Calculated properties

Task: estimate the rev-vdW-DF2 result for AlB3N2P2 in Cm.
Answer: mass per unit volume 3.059 g/cm3, mean distance to the closest neighbouring atom 1.750 Å, cell length a 11.30 Å, b lattice parameter 3.047 Å, c lattice constant 5.310 Å and β angle of the conventional unit cell 117.5 degrees

Task: estimate the DFT (PBEsol) result for L12 PtNi3 in Pm-3m.
Answer: mass per unit volume 13.20 g/cm3, mean distance to the closest neighbouring atom 2.546 Å, cell length a 3.601 Å and ⟨d⟩ from the Pt site to its 12 NNs 2.546 Å
In experiments on it, a = 3.646 Å (295 K).

Q: What does DFT (PBE) give for V2CdGeO6 in R3, no. 146?
A: The mass per unit volume is 5.200 g/cm3, the mean distance to the closest neighbouring atom is 1.924 Å, the cell length a is 5.069 Å, the c lattice constant is 16.49 Å and the avg. 1NN shell distance (V site) is 1.919 Å.

Q: What does DFT-LDA give for GaScYN3 in Imm2, no. 44?
A: The mass per unit volume is 5.903 g/cm3, the mean distance to the closest neighbouring atom is 2.175 Å, the cell length a is 3.171 Å, the b lattice parameter is 4.627 Å, the c lattice constant is 9.417 Å and the ⟨d⟩ from the Ga site to its 6 NNs is 2.223 Å.

Task: estimate the DFT (PBEsol) result for MoTiN in Fdd2, no. 43.
Answer: mass per unit volume 7.395 g/cm3 and mean distance to the closest neighbouring atom 2.040 Å

Q: What does DFT (PBE) give for Ga3YN4 in C2/m, no. 12?
A: The mass per unit volume is 6.426 g/cm3, the mean distance to the closest neighbouring atom is 2.100 Å, the cell length a is 10.34 Å, the b lattice parameter is 3.143 Å, the c lattice constant is 5.683 Å and the β angle of the conventional unit cell is 97.88 degrees.

Task: estimate the PBE+D3(BJ) result for CuGaAsCl in R3m.
Answer: mass per unit volume 5.686 g/cm3, mean distance to the closest neighbouring atom 2.527 Å, cell length a 3.097 Å, c lattice constant 25.69 Å and ⟨d⟩ from the Ga site to its 6 NNs 2.519 Å

Q: What does DFT (PBEsol) give for stannite copper zinc germanium sulfide in I-42m, no. 121?
A: The mass per unit volume is 4.492 g/cm3, the mean distance to the closest neighbouring atom is 2.266 Å, the cell length a is 5.256 Å, the c lattice constant is 10.53 Å and the ⟨d⟩ from the Ge site to its 4 NNs is 2.265 Å.
When Cu2ZnGeS4 (I-42m) is measured, the density is 4.354 g/cm³ (stannite, 300 K, X-ray) and a = 5.34 Å.

Task: estimate the DFT (PBEsol) result for SrSc2TiO6 in Imm2.
Answer: mass per unit volume 4.361 g/cm3, mean distance to the closest neighbouring atom 1.971 Å, cell length a 5.818 Å, b lattice parameter 7.820 Å, c lattice constant 5.380 Å and ⟨d⟩ from the Sr site to its 5 NNs 2.503 Å

Q: What does rVV10 give for ordered ReS1.5Te0.5 in P3m1, no. 156?
A: The mass per unit volume is 8.182 g/cm3, the mean distance to the closest neighbouring atom is 2.480 Å, the cell length a is 3.313 Å, the c lattice constant is 12.73 Å and the ⟨d⟩ from the Re site to its 6 NNs is 2.517 Å.

Task: estimate the PBE+D3(BJ) result for potassium hexachloroniobate(V) in F-43m, no. 216 (biaxial ε∥ = +0.8%, (001) plane).
Answer: mass per unit volume 2.413 g/cm3, mean distance to the closest neighbouring atom 2.503 Å, distance from potassium to the closest atom in its first coordination shell 3.464 Å and longest K bond length in the first coordination shell 3.498 Å

Q: What does DFT (PBEsol) give for Tl2NiZrTe4 in I-42m?
A: The mass per unit volume is 7.776 g/cm3, the mean distance to the closest neighbouring atom is 2.740 Å, the cell length a is 8.306 Å, the c lattice constant is 6.619 Å and the ⟨d⟩ from the Zr site to its 4 NNs is 2.751 Å.